Computed values

Within DFT-PBEsol, Co3NiSi4 (space group R3) (at 4 GPa) is found to have a volume of 10 Å³ per atom.

Within DFT-PBE, CaNi4O8 (space group R-3m) is found to have a volume of 12 Å³ per atom.

Within DFT (r2SCAN), Cu2ZnSnS3Se (space group P1) (P1-ordered, unlike-pair fraction 42%) is found to have a volume of 21 Å³ per atom.

Within PET-OMAD-S (machine-learned potential), Ge5STe4 (space group Cm) is found to have a volume of 25 Å³ per atom.

Within PET-MAD-S 1.6 (machine-learned potential), Y3Sc4N7 (space group R-3m) (R-3m order with 14% unlike pairs) is found to have a volume of 13 Å³ per atom.

clinoenstatite (MgSiO3) was studied in DFT-PBEsol, where its volume equals 10 Å³ per atom. As measured, it has a volume of 10.41 Å³/atom (diffraction).

cubic perovskite KNiF3 was studied in MACE-MPA-0 (machine-learned potential), where its volume equals 13 Å³ per atom.

As2Pb2O7 (space group Fd-3m) was studied in SevenNet-0 (machine-learned potential), where its volume equals 13 Å³ per atom.